Calculated properties

When AlTaO4 (I41md) (+3% biaxial strain in the (001) plane) is calculated with PBE, the cell volume per atom is 11.1 Å^3/atom. Experiment gives unstrained AlTaO4 (C2/m) a volume of 11.73 Å³/atom (diffraction). When fluorite-type LaH2 (Fm-3m) (+1.5% uniaxial strain parallel to [001]) is calculated with PBE+D3(BJ), the cell volume per atom is 14.7 Å^3/atom. When unstrained LaH2 (Fm-3m) is measured, the volume is 15.00 Å³/atom (diffraction). We ran SevenNet-0 (machine-learned potential) on In2AlN3 (Cmc21) and found that its cell volume per atom is 14.1 Å^3/atom. We ran r2SCAN on LaGa2 (P6/mmm) and found that its cell volume per atom is 23.9 Å^3/atom. As measured, it has a volume of 23.79 Å³/atom (diffraction). When 6H-ZnS (P63mc) (-4.5% equibiaxial strain in (0001)) is calculated with Stillinger-Weber (force field), the cell volume per atom is 19.1 Å^3/atom. In experiments on unstrained ZnS (8-layer polytype, P63mc), the volume is 19.71 Å³/atom (diffraction). When trigonal In6GaAlN8 (P3m1) (+3% equibiaxial strain in (0001)) is calculated with LDA, the cell volume per atom is 14.4 Å^3/atom. When monoclinic PtNi7Ge7Si (Cm) (+0.8% equibiaxial strain in (001)) is calculated with SevenNet-0 (machine-learned potential), the cell volume per atom is 13.9 Å^3/atom. We ran PET-OMAD-S (machine-learned potential) on tetragonal Ba3Mo2O7 (I4/mmm) (-3% equibiaxial strain in (110)) and found that its cell volume per atom is 13.8 Å^3/atom.